When Pa (I4/mmm) is measured, the volume is 24.94 Å³/atom (diffraction). optB86b-vdW gives Pa (R-3m, rhombohedral) an atomic volume of 24.8 Å³ per atom.
DFT (r2SCAN) predicts that intermetallic GdPd4AgCd4 (P4/m, tetragonal) has an atomic volume of 18.2 Å³ per atom.
r²SCAN+U predicts that the cobalt aluminum chromium oxide CoAl2CrO6 (R3, rhombohedral) has an atomic volume of 8.9 Å³ per atom.
DFT-PBE gives Cs2AgI (R-3m) an atomic volume of 59.8 Å³ per atom.
DFT (r2SCAN) predicts that intermetallic Tc4Al11 (P-1, triclinic) has an atomic volume of 14.9 Å³ per atom.
DFT-PBE predicts that the rubidium platinum oxide Rb2PtO2 (Immm, orthorhombic) has an atomic volume of 19.0 Å³ per atom.
DFT-PBE gives the iron cobalt hydride FeCo3H (Pm-3m, cubic) an atomic volume of 9.2 Å³ per atom.
r²SCAN+rVV10 gives intermetallic KBaPb6 (P-6m2, hexagonal) an atomic volume of 33.3 Å³ per atom.
DFT (r2SCAN) gives Y12Pd2Cd3 (I4/mmm) an atomic volume of 28.3 Å³ per atom.
DFT (r2SCAN) predicts that RbCdHfTaO6 (P21/m, monoclinic) has an atomic volume of 13.1 Å³ per atom.
DFT (r2SCAN) predicts that NdSbO4 (P21/c, monoclinic) has an atomic volume of 13.3 Å³ per atom.
DFT-PBE gives Ti2B2N (R-3m, rhombohedral) (spin polarization neglected) an atomic volume of 9.0 Å³ per atom.
DFT (r2SCAN) predicts that the cesium lithium tungsten oxide CsLiWO4 (I-4, tetragonal) has an atomic volume of 20.6 Å³ per atom.
In the lab, GdBi2O4Cl (P4/mmm) shows a volume of 16.75 Å³/atom (diffraction). r²SCAN+rVV10 gives GdBi2O4Cl (P4/mmm, tetragonal) an atomic volume of 16.7 Å³ per atom.
DFT-PBE gives intermetallic Sc3Pb (Pm-3m, cubic) an atomic volume of 23.8 Å³ per atom.
r²SCAN+U gives BeMnSiO4 (I-4, tetragonal) an atomic volume of 10.7 Å³ per atom.